Simulation summary

According to DD-RSH-CAM, MoSe2 (space group #187) (at 1 GPa) has a calculated band gap of 1.76 eV. Measurements on MoSe2 (P-6m2) find an optical gap of 1.54 eV (film, 1 layer, room-temperature photoluminescence).
At the BLYP level, ZnO (space group #87) shows a calculated band gap of 1.30 eV. As measured, ZnO (wurtzite, P63mc) has a band gap of 3.4 eV (300 K).
According to r²SCAN+SOC, In4GaP5 (space group #82) has a calculated band gap of 1.21 eV. As measured, Ga0.2In0.8P (alloy, F-43m) has a band gap of 1.54 eV (single crystal, 300 K, direct, absorption).
According to HSE12s+SOC, Hf5Hg4Al (space group #123) (on the lattice of Hf5Zn4Al) has a calculated band gap of 0.00 eV.
At the WC level, Cu2CdGeTe4 (space group #121) (+2% uniaxial strain along [001]) shows a calculated band gap of 0.00 eV.
According to hybrid DFT (HSE06), thortveitite (Sc2Si2O7) (space group C2/m) has a calculated band gap of 6.45 eV.
At the HSE06+D3 level, CdI2-type HfSe2 (+1.5% uniaxial strain along [1-100]) shows a calculated band gap of 1.15 eV. When unstrained HfSe2 (1T octahedral layered, P-3m1) is measured, the band gap is 1.13 eV.
According to rVV10, ZrTiSe4 (space group P2/m) (-3% uniaxial strain along [010]) has a calculated band gap of 0.00 eV.
At the hybrid DFT (HSE06) level, Ni2CoCuSn4 (space group #164) shows a calculated band gap of 0.00 eV.
At the hybrid DFT (HSE06) level, Pt2NiCu9 (space group #65) (+3% biaxial strain in the (001) plane) shows a calculated band gap of 0.00 eV.
At the hybrid DFT (HSE06) level, In2Al6As6BiSb (space group #8) (+3% shear strain between [100] and [010]) shows a calculated band gap of 0.73 eV.
At the hybrid DFT (HSE06) level, Cu2GeS3 (space group Imm2) (at 10 GPa) shows a calculated band gap of 0.84 eV. Experiment gives Cu2GeS3 (Cc) at ambient pressure a band gap of 1.65 eV (powder, 295 K, quantum-efficiency edge).